DFT results

crystal, space group, case, functional, remark, result, measured
Re3Mn3In2C2, P4mm, "+1% biaxial strain in the (110) plane, other dimensions held", DFT (PBEsol), not the ground state, mean nearest-neighbour distance 2.157 Å; minimum first-shell coordination distance d_min of Mn 1.902 Å; longest Mn–X distance (X = first-shell neighbor) 2.029 Å, -
Sc3YIn2Ga3As9, P31m, -, DFT (PBEsol), -, density of states within about 0.4 eV of the Fermi energy 0.364 states/eV per atom, -
tetragonal ordered Mn₃Sn₀.₅Ge₀.₅, "P4/mmm, tetragonal", under uniaxial strain of +1.5% in the [100] direction, SevenNet-l3i5 (machine-learned potential), not the ground state, volume per atom 13.6 Å^3/atom, -
trigonal Nb₅MoCN₅, "P3m1, trigonal", external pressure of 8 GPa, DFT (r2SCAN), -, a 3.092 Å; unit-cell parameter c 15.19 Å; D_calc 8.481 g/cm3; mean nearest-neighbour distance 2.173 Å; average nearest-neighbor distance at the 6-coordinate Mo site 2.179 Å, -
cubic Co₇Nb₄Ge₆, "Im3̄m, cubic", -, SevenNet-0 (machine-learned potential), -, bulk modulus B 199 GPa, -
hexagonal Re₂Si, "P6₃/mmc, hexagonal", -, DFT (PBEsol), without LO-TO splitting, highest Γ-point phonon frequency 324 cm^-1, -
rhombohedral PbAg₂Ba, "R3̄m, rhombohedral", -, DFT (PBEsol), -, a 4.917 Å; unit-cell parameter c 16.50 Å; D_calc 8.079 g/cm3; mean nearest-neighbour distance 3.009 Å; minimum first-shell coordination distance d_min of Ba 3.339 Å; longest Ba–X distance (X = first-shell neighbor) 3.952 Å, -
monoclinic Sn₂Au₃Ag₃, "Pm, monoclinic", -, DFT (r2SCAN), -, density of states within about 0.2 eV of the Fermi energy 0.261 states/eV per atom, -
fluorite-type Sn₂Pt, -, -, DFT (PBEsol), -, density of states within about 0.2 eV of the Fermi energy 0.346 states/eV per atom; average Fermi velocity 8.872 10⁵ m/s, -
fluorite-type nickel disilicide, -, -, DFT (PBEsol), -, volume per atom 13.0 Å^3/atom, volume 13.17 Å³/atom (diffraction)
trigonal CuCoSbP, "P3m1, trigonal", "+2% equibiaxial strain in (112̄0), other strain components zero", DFT (r2SCAN), -, density of states within about 0.2 eV of the Fermi energy 0.498 states/eV per atom; average Fermi velocity 5.179 10⁵ m/s; strain energy 9.422 meV/atom; average in-plane stress (tensile positive) 4.560 GPa, -
cubic OsCa₂H₆, "Fm3̄m, cubic", -, MACE-MPA-0 (machine-learned potential), without LO-TO splitting, highest Γ-point phonon frequency 1913 cm^-1, -
LaSiGeTaO8, I-4m2, -1.5% biaxial strain in the (100) plane, PET-OMAD-S (machine-learned potential), -, volume per atom 12.0 Å^3/atom, -
WS2, -, "sheet, +0.8% biaxial strain in its plane", DFT (r2SCAN), -, calculated direct band gap 1.815 eV, -
BaSrTi2O6, Pmm2, at 9 GPa, hybrid DFT (HSE06), -, calculated Eg 3.34 eV, "BaSrTi2O6 (alloy, Pm-3m): band gap 3.46 eV (film, optical absorption edge)"
SnSi2Ge3, Imm2, -, DFT (PBE), -, volume per atom 24.4 Å^3/atom, -
W3MoSi8, P2/m, -, DFT (PBEsol), -, minimum optical phonon frequency ω_min at the Γ point (imaginary modes negative) 147.8 cm^-1, -
cubic PdRb₂F₆, "Fm3̄m, cubic", -, DFT (PBEsol), -, volume per atom 17.4 Å^3/atom, volume 17.48 Å³/atom (diffraction)
tetragonal GeWO₅, "I4mm, tetragonal", -, DFT (r2SCAN), -, D_calc 4.952 g/cm3; mean nearest-neighbour distance 1.805 Å; a 5.060 Å; unit-cell parameter c 8.812 Å; average nearest-neighbor distance at the 5-coordinate Ge site 1.809 Å, -
orthorhombic PbSnGe₂, "Pmm2, orthorhombic", "+1.6% [001] uniaxial strain, lateral dimensions fixed", DFT (PBE), -, "density of states within about 0.2 eV of the Fermi energy 0.215 states/eV per atom; strain energy 1.277 meV/atom; σ (uniaxial, tension positive) 0.927 GPa", -
In4SbAs2P, P-42m, "-3% biaxial strain in the (110) plane, other dimensions held", DFT (PBEsol), -, strain energy 22.18 meV/atom; average in-plane stress (tensile positive) -4.298 GPa, -
orthorhombic NbZr₂N₃, "Immm, orthorhombic", "+2.4% equibiaxial strain in (001), other strain components zero", DFT (PBE), -, mean nearest-neighbour distance 2.290 Å; minimum first-shell coordination distance d_min of Nb 2.303 Å; longest Nb–X distance (X = first-shell neighbor) 2.320 Å, -
cubic iron monosilicide (FeSi), "P2₁3, cubic", at the lattice parameters of RuSi, optB86b-vdW, -, density of states within about 0.2 eV of the Fermi energy 0.925 states/eV per atom; spin polarization near the Fermi level -68.44 %; maximum local spin moment 1.135 Bohr magnetons, -
tetragonal Bi₃Eu, "P4/mmm, tetragonal", +0.75% (001) biaxial strain, DFT (PBEsol), "doubtful: the k-mesh, or the interpolation on it, may be too coarse", strain energy 0.454 meV/atom; average in-plane stress (tensile positive) 0.254 GPa, -
SrRuO3, C2/m, "+2% biaxial strain in the (100) plane, other dimensions held", MACE-MPA-0 (machine-learned potential), -, strain energy 7.782 meV/atom; average in-plane stress (tensile positive) 4.412 GPa, -
monoclinic Al₂GaBN₄, "Pm, monoclinic", -, DFT (PBEsol), -, calculated direct band gap 3.662 eV, -
trigonal GaIn₂As₂Sb, "P3̄m1, trigonal", -, optB88-vdW, -, density of states within about 0.2 eV of the Fermi energy 0.511 states/eV per atom, -
monoclinic HgSnSeTe, "Pm, monoclinic", -, DFT (r2SCAN), doubtful, density of states within about 0.2 eV of the Fermi energy 0.349 states/eV per atom; average Fermi velocity 6.236 10⁵ m/s, -
ferroelectric LiNbO3, R3c, "+2.4% biaxial strain in the (10-10) plane, other dimensions held", HSE06@PBE, -, calculated direct band gap 5.324 eV, "unstrained LiNbO3 (R3c): smallest direct gap 4.0 eV (single crystal, 298 K, direct transition)"
CuPt-ordered Ga₀.₅Al₀.₅As, -, -, DFT-LDA, -, calculated direct band gap 0.723 eV, -
rhombohedral scandium(III) selenide (Sc₂Se₃), "R3̄m, rhombohedral", -, DFT (PBEsol), -, hole eff. mass (directional harmonic avg.) 0.666 m₀, -
Pd3AlPb2Br2, Imm2, -, DFT-LDA, -, volume per atom 22.4 Å^3/atom, -